First-principles data

With HSE06@PBE, we obtain for Al4GaN6Y (space group Cm, #8) (+1.5% biaxial strain in the (100) plane) a computed smallest valence-to-conduction band gap at the same k-point of 4.059 eV.

With PBE0, we obtain for Si7Sn (space group P-43m, #215) a computed smallest valence-to-conduction band gap at the same k-point of 1.430 eV.

With r2SCAN, we obtain for GaInN2 (space group R3m, #160) a computed smallest valence-to-conduction band gap at the same k-point of 0.521 eV. When In0.5Ga0.5N (alloy, wurtzite, P63mc) is measured, the band gap is 1.75 eV (film, 295 K, optical absorption).

With r2SCAN, we obtain for O6Pb2SnTi (space group P4/mmm, #123) (at 3 GPa) a computed smallest valence-to-conduction band gap at the same k-point of 2.178 eV.

With PBEsol, we obtain for Ge2SnTe3 (space group Cm, #8) a computed smallest valence-to-conduction band gap at the same k-point of 0.360 eV.

With PBE, we obtain for Ge3O8Sn (space group C2/m, #12) (+1% biaxial strain in the (001) plane) a computed smallest valence-to-conduction band gap at the same k-point of 0.736 eV.

With HSE06@PBE, we obtain for orthorhombic HNaO a computed smallest valence-to-conduction band gap at the same k-point of 4.577 eV.

Calculations on Ba2O6TiZr (space group P4mm, #99) with RPBE yield a computed smallest valence-to-conduction band gap at the same k-point of 2.071 eV.